First-principles data

## GaSc2AlN4 (Pmmm)
r2SCAN results
lowest optical phonon at the zone centre (negative if imaginary): 34.98 cm⁻¹

## Pb4CdS5 (R-3m)
LDA results
calculated band gap: 0.3 eV

## CaSnPbTe3 (Imm2, orthorhombic)
HSE06 results
volume: 33 Å³/atom

## ZrTiN (Cmmm, orthorhombic)
LDA results
density of states within about 0.4 eV of the Fermi level: 0.573 states/eV per atom

## Ti3RuCu4 (P4/mmm, tetragonal)
r2SCAN results
density of states within about 0.2 eV of the Fermi level: 0.406 states/eV per atom
spin polarisation near the Fermi level: 3.40 %
largest spin moment on one atom: 0.423 μB

## RuIr2Si2 (P-3m1)
PET-MAD-S 1.6 (machine-learned potential) results
remark: without LO-TO splitting
top optical phonon: 375 cm-1

## RbCdGaBr6 (P312, trigonal)
r2SCAN results
remark: without LO-TO splitting
top optical phonon: 197 cm-1

## YZnP (P-6m2), on the lattice of YCuP
PBEsol results
calculated band gap: 0.0 eV

## GaAlSb2 (P3m1), +2% uniaxial strain along [0001], other dimensions held
HSE06 results
calculated smallest direct gap: 0.758 eV
energy relative to the unstrained cell: 4.252 meV/atom
uniaxial stress, positive in tension: 2.285 GPa

## YPd2Ge2 (I4/mmm, tetragonal)
TPSS results
density of states within about 0.2 eV of the Fermi level: 0.512 states/eV per atom

## 2H-NbSe2 (P6_3/mmc, hexagonal)
SCAN results
remark: doubtful: it includes the strain energy of another functional's geometry
energy of formation: -0.9 eV/atom

## K3CuC4N4 (R3c)
PET-OMat-S (machine-learned potential) results
volume: 20 Å³/atom

## Y2Sc (Cmcm, orthorhombic), on the lattice of La2Sc
HISS results
remark: doubtful: it relaxed to a cell whose proportions differ from the given one's by over 8%
density of states within about 0.4 eV of the Fermi level: 1.230 states/eV per atom

## MoRh3Zn2 (P4/mmm, tetragonal)
r2SCAN results
lattice constant a: 2.846 Å
lattice constant c: 10.15 Å
density: 10.81 g/cm³
mean distance to the nearest neighbour: 2.610 Å

## CuHf2Sb3 (P-4m2)
vdW-DF-cx results
volume: 22 Å³/atom
measured: volume 22.03 Å³/atom (diffraction)

## In3Al2N2P3 (R3m, rhombohedral), +2.4% uniaxial strain along [1-100]
TM results
volume: 19 Å³/atom

## rhombohedral BaTiO3 (R3m, rhombohedral), +0.5% uniaxial strain along [11-20]
PBEsol results
lowest optical phonon at the zone centre (negative if imaginary): 150.8 cm⁻¹
mean lattice thermal conductivity at 300 K: 5.922 W/(m K)
lattice thermal conductivity across the c axis at 300 K: 5.987 W/(m K)
lattice thermal conductivity along the c axis at 300 K: 5.792 W/(m K)
mean lattice thermal conductivity at 300 K with a single isotope of each element: 5.944 W/(m K)
measured: unstrained BaTiO3 (P4mm): thermal conductivity 3 W/(m K) (ceramic), thermal conductivity 5.5 W/(m K) (in the basal plane, 300 K, steady state), thermal conductivity 2.6 W/(m K) (single crystal, along c, 295 K, frequency-domain thermoreflectance)

## CaLaSe2 (R-3m)
rVV10 results
volume: 28 Å³/atom

## AlB2PAs2 (Imm2, orthorhombic), +2% uniaxial strain along [010], other dimensions held
PBEsol results
energy relative to the unstrained cell: 4.591 meV/atom
uniaxial stress, positive in tension: 4.684 GPa

## YNiAs (P-6m2)
HISS results
density of states within about 0.2 eV of the Fermi level: 0.305 states/eV per atom
mean Fermi velocity: 5.050 10⁵ m/s

## MgCdZn2Se3S (Cm)
CAM-B3LYP results
transverse speed of sound in a polycrystal: 2.386 km/s
elastic Debye temperature: 273.9 K

## SeOF2 (P2_1/m, monoclinic), at 2 GPa
HSE06+D3 results
longest distance from F to its first shell of neighbours: 1.756 Å
change in volume: -13.72 %

## Ru6ZnGaSn4 (P6/mmm, hexagonal)
r2SCAN results
remark: doubtful; without LO-TO splitting
top optical phonon: 280 cm-1

## TaAg2In (F-43m, cubic)
r2SCAN results
density: 11.53 g/cm³
mean distance to the nearest neighbour: 2.882 Å
lattice constant a: 6.655 Å
mean distance from the Ta site to its 8 nearest neighbours: 2.882 Å

## Cd2Al2Se3Te2 (P-3m1), on the lattice of Mg2Al2Se3Te2
LDA (VWN) results
calculated smallest direct gap: 0.809 eV

## MnNiIrSn (Pmmm, orthorhombic)
MACE-MPA-0 (machine-learned potential) results
bulk modulus: 163 GPa

## HfSc2Ru3 (P4/mmm, tetragonal)
optB88-vdW results
remark: doubtful: it includes the strain energy of another functional's geometry
energy of formation: -0.7 eV/atom

## Ba2AuCu (Amm2), on the lattice of Ca2AuCu
LDA results
density of states within about 0.2 eV of the Fermi level: 0.788 states/eV per atom
mean Fermi velocity: 4.111 10⁵ m/s

## Li2MgCl4 (Cmmm, orthorhombic)
HSE06 results
energy of formation: -2.0 eV/atom

## MnS2 (R-3m, rhombohedral), +2.4% biaxial strain in the (0001) plane
r2SCAN+rVV10 results
calculated band gap: 0.4 eV
measured: unstrained MnS2 (Pa-3): band gap 2.0 eV (approximate value quoted from Zhou et al.)

## LiYPtPb (F-43m, cubic), on the lattice of LiYPtSn
vdW-DF-cx results
calculated band gap: 0.6 eV

## Fe2Co (I4/mmm)
PBEsol results
remark: without LO-TO splitting
top optical phonon: 321 cm-1